W2SSe3 in #187, 20% unlike-species pairs, P-6m2 ordering by GFN1-xTB (tight binding) -> volume 18.3 Å³ per atom
ZnTe in #181 by PET-OMat-S (machine-learned potential) -> volume 26.6 Å³ per atom; vs experiment: ZnTe (F-43m): volume 28.08 Å³/atom (diffraction)